First-principles data

| crystal | symmetry | case | method | remark | result | expt. |
|---|---|---|---|---|---|---|
| Sc8SiC5 | I-4 | - | HSE06 | - | volume 15.0 Å³/atom | - |
| MgZn2SSe2 | Cmc21 | - | BLYP | - | formation energy -1.04 eV/atom | - |
| tetragonal GaP | P42/mnm | - | r²SCAN | - | lowest optical phonon at the zone centre (negative if imaginary) 31.66 cm⁻¹; mean lattice thermal conductivity at 300 K 51.72 W/(m K); lattice thermal conductivity across the c axis at 300 K 44.89 W/(m K); lattice thermal conductivity along the c axis at 300 K 65.39 W/(m K); mean lattice thermal conductivity at 300 K with a single isotope of each element 54.02 W/(m K) | GaP (F-43m): thermal conductivity 110 W/(m K) (298 K, undoped); GaP (cubic, F-43m): thermal conductivity 75.2 W/(m K) (298 K); GaP (zincblende, F-43m): thermal conductivity 0.8 W/(cm K) (300 K) |
| tetragonal Al2AgLiTe4 | I-42m | - | r²SCAN+rVV10 | - | volume 29.7 Å³/atom | - |
| tetragonal Zn2PtBaSi | I4mm | - | GGA-PBEsol | - | density of states within about 0.2 eV of the Fermi level 0.424 states/eV per atom; shear modulus (Hill average) 30.19 GPa; Young's modulus (Hill average) 80.41 GPa; elastic constant C11 123.8 GPa; elastic constant C12 35.49 GPa; elastic constant C13 70.53 GPa | - |
| CrB-type YGe | - | (001) in-plane biaxial strain of -1.6% | HSEsol | without LO-TO splitting | highest zone-center phonon 232 cm-1 | - |
| monoclinic Bi3SbS3Te3 | Pm | - | r²SCAN | doubtful: it includes the strain energy of another functional's geometry | formation energy -0.30 eV/atom | - |
| rhombohedral HfSc2MgO6 | R3 | - | SevenNet-0 (machine-learned potential) | - | bulk modulus 157 GPa | - |
| MnCu2Al Heusler alloy | Fm-3m | - | r²SCAN+SOC | - | density of states within about 0.2 eV of the Fermi level 0.312 states/eV per atom; largest spin moment on one atom 3.819 μB; largest orbital moment on one atom, in size 0.004 μB | ordered moment 4 μB (Heusler, for Mn) |
| rhombohedral TiLi2Cl6 | R-3 | - | r²SCAN+D3(BJ) | doubtful | electron effective mass 3.54 m_e | - |
| tetragonal Au3Ni | P4/mmm | - | r²SCAN | - | formation energy 0.06 eV/atom | - |
| cubic FeLaSr2O6 | Fm-3m | - | HSE06 | not the ground state | theoretical band gap 2.34 eV | - |
| hexagonal Sn2PtTi6 | P-62m | - | GGA-PBEsol | - | elastic constant C33 156.4 GPa; elastic constant C44 80.66 GPa; Poisson's ratio (Hill average) 0.313; longitudinal speed of sound in a polycrystal 5.245 km/s; transverse speed of sound in a polycrystal 2.736 km/s; elastic Debye temperature 349.9 K | - |
| orthorhombic Li3Ba | Pmmm | with the lattice vectors of BaMg3 | r²SCAN | - | Drude plasma energy (mean over directions) 3.763 eV; resistivity times mean free path, ρλ (mean over directions) 16.42 10⁻¹⁶ Ω m² | - |
| cubic Ir3RuSr8 | Pm-3m | - | r²SCAN | - | volume 31.4 Å³/atom | - |
| orthorhombic ordered Si0.5Ge0.5 | Imm2 | 2 GPa | PET-OMat-S (machine-learned potential) | - | volume 22.5 Å³/atom | - |
| monoclinic WAs2 | C2/m | under uniaxial strain of +3% in the [010] direction | HSE06 | - | lowest optical phonon at the zone centre (negative if imaginary) 121.9 cm⁻¹ | - |
| orthorhombic PtRuMoTa | Ama2 | - | SG4 | - | volume 15.4 Å³/atom | - |
| rhombohedral BiY6O12 | R-3 | (11-20) in-plane biaxial strain of -4.5% | vdW-DF3-opt1 | - | density of states within about 0.4 eV of the Fermi level 0.499 states/eV per atom; energy relative to the unstrained cell 45.14 meV/atom; mean in-plane stress, positive in tension -11.91 GPa | - |
| monoclinic K3GeSe3 | C2/m | (010) in-plane biaxial strain of -1.2% | r²SCAN | - | theoretical band gap 2.34 eV | - |
| CsKAgAs | Ama2 | - | PBEsol+D3(BJ) | - | formation energy -0.36 eV/atom | - |
| AlGa2N3 | Imm2 | - | PET-OMAD-S (machine-learned potential) | - | bulk modulus 185 GPa | - |
| trigonal InAg2AlO4 | P-3m1 | - | GGA-PBEsol | - | bulk modulus 141 GPa | - |
| monoclinic NaO3 | P21 | under uniaxial strain of -0.5% in the [001] direction | GGA-PBEsol | - | volume 13.4 Å³/atom | unstrained NaO3 (Imm2): volume 13.33 Å³/atom (diffraction) |